Computed values

formula, space group, system, method, remark, result, measured
tetragonal YSc2Ga2N5, I4/mmm, -, r2SCAN meta-GGA, -, average volume per atom 11.6 Å3/atom, -
tetragonal Y2SiCrO8, I-4, -, MGGAC, -, average electron effective mass 3.17 m0, -
SnGe4SeTe4, I4/mmm, -, PET-MAD-S 1.6 (machine-learned potential), without LO-TO splitting, highest-frequency Γ mode without LO–TO splitting 138 cm-1, -
Mn3Ni2IrSi6, C2/m, -, DFT (PBEsol), -, softest optical mode frequency at q = 0 (negative if unstable) 110.4 cm-1, -
monoclinic In2Sb2S3Te3, P2/m, -, HSE06+D3(BJ), -, N(E) within ~0.2 eV of E_F 0.166 states/eV per atom, -
monoclinic AgPAsN, C2, "ordered, space group C2, 36% unlike pairs", DFT (PBEsol), -, average volume per atom 17.2 Å3/atom, -
cubic nickel oxide, -, -, rVV10, not the ground state, D_calc 6.486 g cm⁻³; average nearest-neighbor distance ⟨d_NN⟩ 2.122 Å; lattice parameter a 4.245 Å; avg. NN distance at the Ni site (4 neighbors) 2.122 Å, "density = 6.79 g/cm³ (298 K), a = 4.17 Å (rock salt)"
AgC2N3, Pnma, at 8 GPa, DFT (PBEsol), -, average electron effective mass 0.63 m0, -
orthorhombic GeTe5, Cmcm, -, r2SCAN meta-GGA, doubtful: it includes the strain energy of another functional's geometry, ΔE_f 0.19 eV atom⁻¹, -
MnH2, I4/mmm, at 5 GPa, MS-B86bl, not the ground state, average volume per atom 5.9 Å3/atom, -
hexagonal HfNi7, P-6m2, -, r2SCAN meta-GGA, -, net magnetization 0.29 μB per atom, -
tetragonal YHfNi2, P4/mmm, -, SOGGA, -, softest optical mode frequency at q = 0 (negative if unstable) 78.43 cm-1, -
rhombohedral Fe6Si, R-3m, 2.5 GPa, OFR2, -, calculated energy band gap 0.00 eV, -
Mg3Y3AgCuZn, P-6, -, AM05, doubtful: it includes the strain energy of another functional's geometry, ΔE_f -0.24 eV atom⁻¹, -
monoclinic Cu2MgSiSSe3, Cm, at the lattice parameters of Cu2MnSiSSe3, DFT (PBEsol), -, onset of the high-absorption region (α ≥ 10/μm) 2.222 eV; spectral reflectance at 589 nm 30.36 %; n(589 nm) 3.415; extinction coefficient k at 589 nm 0.350; n(193 nm) 2.320; extinction coefficient k at 193 nm 2.003, -
rhodium, -, -2% (110) biaxial strain, HSE06 hybrid DFT, -, calculated energy band gap 0.00 eV, "unstrained Rh (Fm-3m): band gap = 0 eV (a metal, no gap)"